Calculated properties

ordered AgIn₀.₅Ga₀.₅Te₂ [I-42m, tetragonal] / DFT (LDA) / average volume per atom 30.6 Å^3/atom
TaAlPt4 [F-43m] / DFT-PBEsol / average volume per atom 16.2 Å^3/atom
Al₃CoNb₃Ge₂ [P-62m, hexagonal] / DFT-r2SCAN / average volume per atom 15.1 Å^3/atom
Ta₂AlLuO₈ [Cmmm, orthorhombic] / DFT-HSE06 / average volume per atom 11.5 Å^3/atom
AuCuBa₂ [P6₃/mmc, hexagonal], uniaxial strain ε = -1.5% along [1-100] / DFT-HSE06 / average volume per atom 38.9 Å^3/atom
AlSe [Pnnm, orthorhombic] / DFT-HSE06 / average volume per atom 26.7 Å^3/atom
Al₅Cu₃ [P-6m2, hexagonal] / PET-OMat-S (machine-learned potential) / average volume per atom 14.3 Å^3/atom
Ag₂CaSe₂ [P-3m1, trigonal] / PET-OMAD-S+D3(BJ) (machine-learned potential) / average volume per atom 21.1 Å^3/atom
Zr₂La₂O₇ [C2/m, monoclinic] / r²SCAN+D3(BJ)-ATM / average volume per atom 18.1 Å^3/atom [observed: Zr2La2O7 (Fd-3m): volume 14.26 Å³/atom (diffraction)]
AlGaSe3 [Cc] / r²SCAN+SOC / average volume per atom 28.0 Å^3/atom
ordered RbAuSe₀.₅Te₀.₂₅S₀.₂₅ [Imm2, orthorhombic] / vdW-DF3-opt1 / average volume per atom 31.7 Å^3/atom
Sn₃NbS₈ [P-3m1, trigonal], P = 0.5 GPa / HSE06+D3(BJ) / average volume per atom 21.0 Å^3/atom
Al₃Ti₃Si₂C₄ [P-3m1, trigonal] / AM05 / average volume per atom 11.7 Å^3/atom
ZnPd₂Sr [R-3m, rhombohedral] / DFT-PBEsol / average volume per atom 21.1 Å^3/atom
ordered Ge₀.₆Si₀.₄ [R-3m, rhombohedral] / DFT (LDA) / average volume per atom 20.8 Å^3/atom
Mg₂BaN₂ [P-3m1, trigonal] / DFT-r2SCAN / average volume per atom 15.7 Å^3/atom
ordered Ga₀.₅Al₀.₅N [P3m1, trigonal], ε_biax = +2.4% in the (10-10) plane / DFT-r2SCAN / average volume per atom 11.3 Å^3/atom
LiO [P4₂/mnm, tetragonal], uniaxial strain ε = -0.8% along [100] / DFT-PBEsol / average volume per atom 9.7 Å^3/atom [observed: unstrained LiO (P63/mmc): volume 8.37 Å³/atom (diffraction)]
PtPd [Pmmn] / DFT (LDA) / average volume per atom 14.4 Å^3/atom
Ca2Pd2Cd [Immm] / r²SCAN-L / average volume per atom 22.9 Å^3/atom
CdNaCsS₂ [I-4m2, tetragonal] / SevenNet-0 (machine-learned potential) / average volume per atom 29.1 Å^3/atom
GaRhRuTa [F-43m, cubic] / PET-OMat-S (machine-learned potential) / average volume per atom 15.1 Å^3/atom
Cu2HgBr2ClI [P1] / PET-OMAD-S (machine-learned potential) / average volume per atom 27.3 Å^3/atom
Al₃Ni₂Mo [P4/mmm, tetragonal] / OFR2 / average volume per atom 12.8 Å^3/atom
ordered In₀.₅Ga₀.₅VO₄ [C2/m, monoclinic] / DFT (LDA) / average volume per atom 12.1 Å^3/atom
Rh₂WMg [P4/mmm, tetragonal] / r²SCAN+SOC / average volume per atom 14.8 Å^3/atom
Ni₃Sb [Pm-3m, cubic] / HSEsol / average volume per atom 12.1 Å^3/atom [observed: Ni3Sb (Pmmn): volume 13.02 Å³/atom (diffraction)]
ordered GeS₀.₅Se₀.₂₅Te₀.₂₅ [Cm, monoclinic], P = 1 GPa / DFT (LDA) / average volume per atom 20.9 Å^3/atom
Ga₂Sb₄N₃As₃ [Pmm2, orthorhombic] / DFT-HSE06 / average volume per atom 20.0 Å^3/atom
AlB2P2Sb [P3m1] / HISS / average volume per atom 16.5 Å^3/atom
NiCoLa₂Se₆ [R-3, rhombohedral] / HISS+SOC / average volume per atom 21.7 Å^3/atom
CdSiPBi [I2₁2₁2₁, orthorhombic], uniaxial strain ε = -1.2% along [010] / DFT-r2SCAN / average volume per atom 26.6 Å^3/atom